DFT results

formula, space group, system, method, remark, result, experiment
L12 ScGa3, -, (221) surface, r²SCAN, -, work function φ 4.03 eV, -
Ni2RhIr2, C2/m, -, r²SCAN, -, bandwidth of hyperbolic dispersion 0.00 eV; CIELAB chroma C*ab 3; color coordinate L* 90; a* (CIE 1976 L*a*b*) -1; b* component in CIE L*a*b* color space 2; lowest plasma energy Ep over electric-field directions 3.50 eV, -
Li2BeGeS4, Pc, temperature: 300, r²SCAN, -, phonon thermal conductivity along the c axis at 300 K from r2SCAN Boltzmann transport calculations 11.99 W/m-K, -
Rb2HfO3, Cmc21, -, r2SCAN0, -, optical dielectric constant 2.47; wavenumber of the lowest optical phonon at the Γ point 54 cm^-1; wavenumber of the highest vibrational mode at the Brillouin zone center with TO–LO splitting 822 cm^-1, -
Au2SbAsTe2, Cc, (111) surface, r2SCAN+rVV10, -, γ_surf 0.51 J/m2, -
Li5SrMgBi2Sb, R3m, -, Boltzmann equation in r2SCAN+rVV10, relaxed again to a volume 9% larger than its try's, "relative coherence contribution to the lattice thermal conductivity at 300 K (BTE, r2SCAN) 11.67 %; κph anisotropy ratio (max/min, 300 K, r2SCAN-BTE) 1.56; κ_lat along the lowest-conductivity axis (T = 300 K, BTE, r²SCAN) 1.30 W/m-K; mean relative phonon linewidth at 300 K (BTE, r2SCAN) 4.85 %; r2SCAN BTE lattice thermal conductivity at 300 K, averaged over x, y and z 1.79 W/m-K", -
MnPo7O16, C2, -, r²SCAN, -, E_f -1.16 eV atom⁻¹, -
NaAlSi6O(CN2)4N6, P1, (10-2) surface, r²SCAN, -, γ_surf 1.28 J/m2, -
GeF3, Pm-3m, -, r²SCAN, -, "current spin polarization (I_maj − I_min)/(I_maj + I_min) 0.00 %; ħω_p (minimum over directions) 4.11 eV; largest principal plasma frequency 4.11 eV; ρλ 24.7 10⁻¹⁶ Ω m²; resistivity × electron MFP, best axis 24.7 10⁻¹⁶ Ω m²; resistivity times electron mean free path along the axis where the product is largest 24.7 10⁻¹⁶ Ω m²", -
Al2O3, Cm, -, HSE06, -, computed minimum direct band gap 5.43 eV, Al2O3 (R-3c): band gap 8.8 eV
ZrNb12N, I4/mmm, (112) surface, r²SCAN, -, work function φ 4.23 eV, -
SrLa3BiSi3O13, P21, temperature: 300, "Boltzmann equation in PET-MAD, on a structure that the potential relaxed and DFT didn't", -, "fractional contribution of the wave-like channel to κph at T = 300 K from the BTE using a machine-learning potential (MLP) 60.04 %; relative contribution of four-phonon processes to the scattering of heat-carrying modes at 300 K, from the Boltzmann transport equation with a machine-learned potential 17.9 %; phonon mean free path at which the normalized cumulative κL reaches 0.5 (BTE with an MLFF, T = 300 K) 2.2 nm; phonon thermal conductivity along a at 300 K from the BTE with MLIP force constants 0.84 W/m-K; MLIP-based phonon thermal conductivity in the b direction at 300 K from Boltzmann transport theory 0.94 W/m-K; κph ∥ c (300 K, BTE, ML potential) 0.86 W/m-K", -
Nb2VO4, Pnnm, -, r2SCAN+U, -, E_f -2.54 eV atom⁻¹, -
YB4, P4/mbm, -, "r2SCAN, from the Fermi surface", -, average plasma frequency ωp 3.33 eV, -
Cs3KBa3Zn4Sn4Te17, R3m, -, HSE06, -, computed minimum direct band gap 1.25 eV, -
NbMoO4, P-421m, -, r2SCAN+U, -, computed Kane energy at the minimum direct band gap 0.03 eV; computed energy of the absorption threshold above the fundamental gap 0.06 eV; Δn at 589 nm 0.453; index of refraction n for 589 nm light 2.96, -
Ti2NbRe, Fm-3m, -, r²SCAN, -, rigidity modulus 41 GPa; Young modulus 114 GPa, -
Y2Co3Al9, Cmcm, -, PBEsol with the coupling to phonons, -, linear specific heat coefficient 19.17 mJ/(mol K²), -
BaCu2O2, I41/amd, "temperature: 900, bands: hse06, carriers: electrons, doping: 19", r2SCAN's bands fitted to HSE06's (with spin-orbit coupling), -, SOC-included HSE06 gap of the input bands 2.70 eV, -
Ag2Mg7Cd4I18Br6, P312, -, r2SCAN+rVV10, -, bulk modulus B 23 GPa, -
SbTe2, P21/c, temperature: 300, r2SCAN+rVV10, -, phonon thermal conductivity along the c axis at 300 K from r2SCAN Boltzmann transport calculations 0.44 W/m-K, -
Zn4Zr3TiN8, P3m1, (02-21) surface, r²SCAN, may be polar, γ_surf 1.37 J/m2, -
NaCa2ScO4, Cmmm, -, r²SCAN, -, rigidity modulus 82 GPa; Young modulus 199 GPa, -
PbSnS2, P21/m, "temperature: 600, bands: hse06, carriers: electrons, doping: 19", perturbation theory (r2SCAN), -, optical dielectric constant (AMSET input) 12.0, -